Within HSE06+D3(BJ), a sheet of TaSe2 (two layers, parallel, Se over a deeper Se) is found to have a work function of 4.8 eV.
inverse perovskite Ca$_{3}$SnO was studied in HSE06, where its heat of formation equals -1.7 eV/atom.
B1 cadmium telluride was studied in r2SCAN, where its average volume per atom equals 28 A^3/atom. Measurements on CdTe (F-43m) find a volume of 34.01 Å³/atom (diffraction).
monoclinic MoTaO$_{4}$ [P2/m] was studied in r2SCAN+rVV10 (remark: doubtful: it includes the strain energy of another functional's geometry), where its heat of formation equals -2.3 eV/atom.
monoclinic Ti$_{2}$W$_{4}$MnCo [P2$_{1}$/m] (superlattice period 2 + 2) was studied in MACE-MPA-0 (machine-learned potential), where its heat of formation equals -0.1 eV/atom.
Within PBEsol, monoclinic CsKAu$_{2}$Cl$_{8}$ [C2] (superlattice period 1 + 1) (remark: doubtful) is found to have a CBM effective mass of 6.44 m0.
tetragonal Gd$_{2}$MoO$_{2}$ [I4/mmm] was studied in PBEsol+SOC, where its DOS within ~0.4 eV of E$_{F}$ equals 0.721 states/eV per atom, its largest atomic spin magnetic moment equals 6.761 μB and its maximum absolute local orbital moment equals 0.031 μB.
hexagonal FePtNi [P$\bar{6}$m2] was studied in MACE-MPA-0 (machine-learned potential), where its heat of formation equals -0.1 eV/atom.